Calculated properties

Al$_2$BaSe$_2$Te$_2$ (space group Cccm, no. 66), neutral Al vacancy ($\mathrm{V_{Al}}$), 28-atom supercell
functional: HSE06
calculated widest band gap in the vicinity of the Fermi level: 0.879 eV
calculated HOMO-LUMO energy gap ΔE$_{HL}$: 0.854 eV
M$_{tot}$ per cell: 1 μ_B
maximum site-projected spin moment: 0.291 μ_B

KSe$_4$TaTl$_2$ (space group I-42m, no. 121), neutral Se vacancy ($\mathrm{V_{Se}}$), 32-atom supercell
functional: HSE06
calculated widest band gap in the vicinity of the Fermi level: 1.703 eV
calculated HOMO-LUMO energy gap ΔE$_{HL}$: 1.065 eV

BaCoF$_6$ (space group R-3m, no. 166)
functional: r²SCAN
calculated widest band gap in the vicinity of the Fermi level: 0.862 eV
calculated HOMO-LUMO energy gap ΔE$_{HL}$: 0.862 eV

cadmium indate (space group I4$_1$/amd, no. 141)
functional: DD-RSH-CAM
calculated widest band gap in the vicinity of the Fermi level: 3.657 eV
calculated HOMO-LUMO energy gap ΔE$_{HL}$: 3.657 eV

ordered K$_{0.4}$Li$_{0.6}$Br (space group C2/m, no. 12), neutral Br vacancy ($\mathrm{V_{Br}}$) (site 3 of 3), 30-atom supercell
functional: TASK
remark: doubtful: the cell's symmetry or starting geometry may have kept it from a lower structure
calculated widest band gap in the vicinity of the Fermi level: 5.030 eV
calculated HOMO-LUMO energy gap ΔE$_{HL}$: 2.450 eV

Ga$_7$Te$_{10}$ (space group R32, no. 155), Mo atom occupying a Te lattice site ($\mathrm{Mo_{Te}}$) (site 2 of 5), 1 in every 20 substituted
functional: DD-r2SCANH
calculated widest band gap in the vicinity of the Fermi level: 1.504 eV
calculated HOMO-LUMO energy gap ΔE$_{HL}$: 1.504 eV
M$_{tot}$ per cell: 4 μ_B
maximum site-projected spin moment: 3.442 μ_B

CdInLiSe$_3$ (space group Cm, no. 8)
functional: r2SCAN+D3(BJ)
calculated widest band gap in the vicinity of the Fermi level: 1.590 eV
calculated HOMO-LUMO energy gap ΔE$_{HL}$: 1.590 eV

CoMgO$_3$ (space group R-3, no. 148), F atom occupying an O lattice site ($\mathrm{F_{O}}$), 1 in every 24 substituted
functional: HSE06
remark: doubtful: the cell isn't fully relaxed
calculated widest band gap in the vicinity of the Fermi level: 2.587 eV
calculated HOMO-LUMO energy gap ΔE$_{HL}$: 2.587 eV
M$_{tot}$ per cell: 7 μ_B
maximum site-projected spin moment: 0.991 μ_B

NbO$_6$ScSr$_2$ (space group C2/m, no. 12), N atom occupying an O lattice site ($\mathrm{N_{O}}$) (5-fold site), 1 in every 24 substituted
functional: r2SCAN+D3(BJ)
calculated widest band gap in the vicinity of the Fermi level: 1.777 eV
calculated HOMO-LUMO energy gap ΔE$_{HL}$: 1.027 eV

Al$_3$As$_5$In$_3$P (space group Pm, no. 6)
functional: HSE06
calculated widest band gap in the vicinity of the Fermi level: 1.439 eV
calculated HOMO-LUMO energy gap ΔE$_{HL}$: 1.439 eV

SrSnO3 (space group C2221), neutral Sr vacancy (5-fold site), 40-atom cell
functional: PBEsol
calculated widest band gap in the vicinity of the Fermi level: 1.413 eV
calculated HOMO-LUMO energy gap ΔE$_{HL}$: 0.135 eV
measured: undoped SrSnO3 (perovskite, Pnma): optical gap 4.06 eV

KO$_2$Tl (space group R-3m, no. 166)
functional: PBE0
calculated widest band gap in the vicinity of the Fermi level: 2.860 eV
calculated HOMO-LUMO energy gap ΔE$_{HL}$: 2.860 eV

Ga7P4As3 (space group Cm)
functional: TASK
calculated widest band gap in the vicinity of the Fermi level: 2.167 eV
calculated HOMO-LUMO energy gap ΔE$_{HL}$: 2.167 eV

Cd3HgTe4 (space group Pmm2), neutral Cd-on-Hg antisite, 32-atom cell
functional: HSE06
calculated widest band gap in the vicinity of the Fermi level: 1.166 eV
calculated HOMO-LUMO energy gap ΔE$_{HL}$: 1.166 eV
measured: Cd0.75Hg0.25Te (alloy, F-43m): optical gap 1.15 eV (film, electrodeposited as x = 0.72, annealed at 300 C with Hg loss, optical absorption)

K2PbSeTe (space group P-1)
functional: HSE06
calculated widest band gap in the vicinity of the Fermi level: 1.597 eV
calculated HOMO-LUMO energy gap ΔE$_{HL}$: 1.597 eV

Bi$_4$F$_2$OSr$_8$ (space group I4/mmm, no. 139)
functional: BEEF-vdW
calculated widest band gap in the vicinity of the Fermi level: 0.984 eV
calculated HOMO-LUMO energy gap ΔE$_{HL}$: 0.984 eV

AsCaFMgO$_4$ (space group C2/c, no. 15), Bi atom occupying a Ca lattice site ($\mathrm{Bi_{Ca}}$), 1 in every 4 substituted
functional: HISS
calculated widest band gap in the vicinity of the Fermi level: 3.978 eV
calculated HOMO-LUMO energy gap ΔE$_{HL}$: 2.430 eV
M$_{tot}$ per cell: 1 μ_B
maximum site-projected spin moment: 0.286 μ_B

y-yttrium pyrosilicate, Ge atom occupying a Si lattice site ($\mathrm{Ge_{Si}}$) (site 1 of 2), 1 in every 8 substituted
functional: HISS
calculated widest band gap in the vicinity of the Fermi level: 7.708 eV
calculated HOMO-LUMO energy gap ΔE$_{HL}$: 7.708 eV

beta-selenium(IV) oxide, Cu atom occupying a Se lattice site ($\mathrm{Cu_{Se}}$) (site 1 of 2), 1 in every 16 substituted
functional: HISS
remark: doubtful: the cell's symmetry or starting geometry may have kept it from a lower structure
calculated widest band gap in the vicinity of the Fermi level: 2.640 eV
calculated HOMO-LUMO energy gap ΔE$_{HL}$: 2.640 eV
M$_{tot}$ per cell: 3 μ_B
maximum site-projected spin moment: 1.106 μ_B

β-magnesium molybdate, Cr atom occupying a Mg lattice site ($\mathrm{Cr_{Mg}}$) (site 1 of 2), 1 in every 4 substituted
functional: r2SCAN0
remark: doubtful
calculated widest band gap in the vicinity of the Fermi level: 2.946 eV
measured: undoped MgMoO4 (C2/m): band gap 4.97 eV (single crystal, optical absorption edge)

magnesium zirconate (space group R-3, no. 148), Al atom occupying a Mg lattice site ($\mathrm{Al_{Mg}}$), 1 in every 8 substituted
functional: DD-RSH-CAM
calculated widest band gap in the vicinity of the Fermi level: 5.078 eV
calculated HOMO-LUMO energy gap ΔE$_{HL}$: 2.541 eV
M$_{tot}$ per cell: 1 μ_B
maximum site-projected spin moment: 0.287 μ_B

8H-SiC (space group P63mc), Ir substituting for Si (site 3 of 4), 4.17% Ir
functional: HSE06
calculated widest band gap in the vicinity of the Fermi level: 1.226 eV
calculated HOMO-LUMO energy gap ΔE$_{HL}$: 0.000 eV
measured: undoped SiC (8H, P63mc): band gap 2.86 eV (indirect, exciton gap)

β-BiCsS$_2$
functional: PBEsol
calculated widest band gap in the vicinity of the Fermi level: 1.473 eV
calculated HOMO-LUMO energy gap ΔE$_{HL}$: 1.473 eV
measured: band gap 1.43 eV (β, CsSbS2 type)

Ge$_5$Si$_8$Sn (space group Imm2, no. 44), As atom occupying a Ge lattice site ($\mathrm{As_{Ge}}$) (site 3 of 5), 1 in every 10 substituted
functional: HSE06
remark: doubtful: the k-mesh, or the interpolation on it, may be too coarse
calculated widest band gap in the vicinity of the Fermi level: 0.745 eV